Simulation summary

Formula, Space group, System, Functional, Remark, Result, lab value
MoPt₃, "Pm-3m, no. 221", -, PET-OMat-S (machine-learned potential), without LO-TO splitting, highest optical phonon frequency at Γ 160 1/cm, -
Al₅N₂PAs₂, "R3m, no. 160", -, GGA-PBEsol, -, ΔEf -0.51 eV/atom, -
Sr₂LuWO₆, "C2/m, no. 12", -, r2SCAN+D3(BJ), -, ΔEf -3.15 eV/atom, -
strontium peroxide, "Immm, no. 71", -, DD-r2SCANH, -, computed lowest direct band-gap energy E_dir 6.123 eV, -
Nb2WAl, P4/mmm, -, r²SCAN, -, DOS near EF (about ±0.4 eV) 0.658 states/eV per atom; highest Gamma-point phonon wavenumber of the calculated cell 327.0 1/cm, -
Pb2GeSSe2, Imm2, -, SevenNet-l3i5 (machine-learned potential), -, lowest zone-centre optic mode frequency (negative when imaginary) -101.9 1/cm, -
LaNiAl₂, "Cmcm, no. 63", -, GGA-PBEsol, -, DOS near EF (about ±0.2 eV) 0.616 states/eV per atom; G_VRH 42.87 GPa; aggregate Young's modulus Y (VRH) 109.8 GPa; Poisson's ratio (Voigt–Reuss–Hill average) 0.280; longitudinal sound velocity vl (polycrystalline) 5.088 km/s; polycrystalline shear wave velocity 2.811 km/s, -
copper metasilicate, "Pmma, no. 51", +1% biaxial strain in the (001) plane, HSE06+D3(BJ), not the ground state, lowest zone-centre optic mode frequency (negative when imaginary) 46.69 1/cm, -
Cr₆AlSi, "P4/mmm, no. 123", -, r2SCAN+rVV10, doubtful, volume per atom 12.6 Å3/atom, -
zinc metavanadate, "Amm2, no. 38", at 4 GPa, r²SCAN, -, computed lowest direct band-gap energy E_dir 1.920 eV, "ZnV2O6 (C2/m) at ambient pressure: smallest direct gap = 2.6 eV (powder, diffuse reflectance)"
Cu₃In₂GaO₆, "C2/m, no. 12", -, HSE, -, CBM effective mass 0.45 m_e, -
MgIn₂SnAs₄, "I-42m, no. 121", -, GGA-PBEsol, -, elastic tensor component C44 32.32 GPa; Poisson's ratio (Voigt–Reuss–Hill average) 0.306; longitudinal sound velocity vl (polycrystalline) 4.119 km/s; polycrystalline shear wave velocity 2.179 km/s; θD^el 239.3 K, -